[PBE+D4] MgLi₂O₂ (magnesium lithium oxide) in P3̄m1, trigonal: calculated minimum direct energy gap = 4.998 eV
[GGA-PBEsol] wurtzite AlN in P63mc, +2% biaxial strain in the (0001) plane: frequency of the lowest Γ-point optical mode (negative values denote imaginary frequencies) = 241.1 cm^-1, directionally averaged lattice thermal conductivity κL at 300 K = 253.0 W m⁻¹ K⁻¹, lattice thermal conductivity κ⊥ (normal to c) at 300 K = 257.7 W m⁻¹ K⁻¹, lattice thermal conductivity parallel to c (300 K) = 243.7 W m⁻¹ K⁻¹, direction-averaged lattice contribution to the thermal conductivity at 300 K with every element isotopically pure = 253.3 W m⁻¹ K⁻¹; vs experiment: unstrained AlN (2H, P63mc): thermal conductivity 2.85 W/(cm K); unstrained AlN (P63mc): thermal conductivity 260 W/(m K) (ceramic, >99.8% purity); unstrained AlN (wurtzite, P63mc): thermal conductivity 2.5 W/(cm K) (single crystal, 300 K)
[GGA-PBEsol] Mg₂Sb (magnesium antimonide) in Fm3̄m, cubic: mean atomic volume = 26.8 Å^3/atom
[GGA-PBE] intermetallic NiCu₃ in P6̄m2, hexagonal (remark: doubtful: it includes the strain energy of another functional's geometry): formation energy = 0.04 eV/atom
[GGA-PBEsol] Ir: c44 = 285.8 GPa, free-carrier plasma energy averaged over all directions = 10.75 eV, (ρλ)_avg over directions = 3.671 10⁻¹⁶ Ω m², Voigt-Reuss-Hill Poisson ratio ν_VRH = 0.238, longitudinal sound velocity vl (polycrystalline) = 5.609 km s⁻¹, shear sound speed (polycrystalline) = 3.290 km s⁻¹; vs experiment: C44 256 GPa (single crystal, 300 K), Poisson's ratio 0.26, longitudinal speed of sound 5.416 km/s (cubic, 0 K), transverse speed of sound 3050 m/s (fcc); Ir (Fm-3m): product of resistivity and mean free path 3.8 10⁻¹⁶ Ω m² (film, 295 K, by Fuchs' model, Fuchs-Sondheimer fit of resistivity against thickness)
[GGA-PBEsol] zinc-blende BP in F4̄3m, cubic: compression modulus = 169 GPa; vs experiment: bulk modulus 173 GPa (zinc blende, elastic measurements)
[GGA-PBEsol] sudburyite (PdSb), +3% biaxial strain in the (0001) plane, other dimensions held: near-Fermi-level density of states (DOS, window half-width ≈ 0.2 eV) = 0.507 states/eV per atom, mean Fermi velocity ⟨vF⟩ = 7.515 10⁵ m/s, free-carrier plasma energy averaged over all directions = 6.580 eV, basal-plane Drude plasma energy ħω_p = 6.720 eV, ħω_p,c = 6.291 eV, (ρλ)_avg over directions = 10.08 10⁻¹⁶ Ω m²
[GGA-PBEsol] CuPd in Pm-3m, on the lattice of BePd: calculated band-gap energy = 0.00 eV
[GGA-PBEsol] ordered Si₀.₅Ge₀.₅ in P3m1, trigonal: polycrystalline shear modulus in the Voigt-Reuss-Hill approximation = 57.16 GPa, VRH Young's modulus = 138.9 GPa, c11 = 166.0 GPa, c12 = 44.28 GPa, c13 = 34.19 GPa
[GGA-PBEsol] InAl₂N₃ (indium aluminum nitride) in P3m1, trigonal, +1.5% biaxial strain in the (0001) plane: c33 = 353.6 GPa, c44 = 71.36 GPa, ΔE vs. the undeformed cell = 5.815 meV atom⁻¹, ⟨σ∥⟩ (tension positive) = 5.308 GPa, Voigt-Reuss-Hill Poisson ratio ν_VRH = 0.275, longitudinal sound velocity vl (polycrystalline) = 7.559 km s⁻¹
[vdW-DF] fluorite-type BaF₂, +2.4% uniaxial strain along [001], other dimensions held: ΔE vs. the undeformed cell = 3.875 meV atom⁻¹, uniaxial stress (tension positive) = 2.473 GPa
[HSE06 hybrid DFT] zinc-blende ZnSe in F-43m, -1.6% uniaxial strain along [001]: calculated band-gap energy = 2.48 eV; vs experiment: unstrained ZnSe (F-43m): band gap 2.7 eV (bulk)
[DFT-LDA] rock-salt CsF: calculated minimum direct energy gap = 5.353 eV
[PBE+D3] rock-salt CaS in Fm-3m: mean atomic volume = 22.8 Å^3/atom; vs experiment: volume 23.03 Å³/atom (diffraction)
[GW (G0W0 from PBE)] LiZnP (lithium zinc phosphide) in F4̄3m, cubic, at 8 GPa: calculated minimum direct energy gap = 2.933 eV
[vdW-DF2] intermetallic SrPd in Cmcm, orthorhombic: near-Fermi-level density of states (DOS, window half-width ≈ 0.2 eV) = 0.253 states/eV per atom, mean Fermi velocity ⟨vF⟩ = 3.511 10⁵ m/s
[GGA-PBEsol] B3 OZn, -2% biaxial strain in the (111) plane: compression modulus = 160 GPa; vs experiment: unstrained OZn (P63mc): bulk modulus 139.9 GPa (ultrasonics)
[DFT-LDA] YGaN2 in P-4m2: hole eff. mass (directional harmonic avg.) = 1.389 m₀
[GW (G0W0 from PBEsol)] stishovite (SiO2) in P42/mnm, at 8 GPa: calculated minimum direct energy gap = 8.724 eV; vs experiment: SiO2 (P42/mnm) at ambient pressure: optical gap 8.75 eV (single crystal, 290 K, optical absorption threshold)
[GGA-PBEsol] intermetallic W₃Ta₂ in R3̄m, rhombohedral: density ρ = 18.55 g/cm^3, mean nearest-neighbour (NN) spacing = 2.740 Å, a-axis length = 4.508 Å, lattice constant c = 13.94 Å, ⟨dNN⟩ (Ta site, 8-fold coordination) = 2.787 Å
[PET-OMAD-S (machine-learned potential)] NaZnP in P4/nmm (remark: without LO-TO splitting): highest phonon wavenumber at q = 0 (without LO–TO splitting) = 296 cm^-1
[DFT-LDA] AlB2-type B₂Mo: near-Fermi-level density of states (DOS, window half-width ≈ 0.2 eV) = 0.485 states/eV per atom, mean Fermi velocity ⟨vF⟩ = 6.541 10⁵ m/s
[PBEsol+SOC] B33 NiTi: near-Fermi-level density of states (DOS, window half-width ≈ 0.2 eV) = 0.664 states/eV per atom, mean Fermi velocity ⟨vF⟩ = 2.123 10⁵ m/s
[GGA-PBEsol] CN₂NbZr₂ in I4mm, tetragonal: density ρ = 7.497 g/cm^3, mean nearest-neighbour (NN) spacing = 2.229 Å, a-axis length = 3.203 Å, lattice constant c = 13.61 Å, ⟨dNN⟩ (Nb site, 6-fold coordination) = 2.256 Å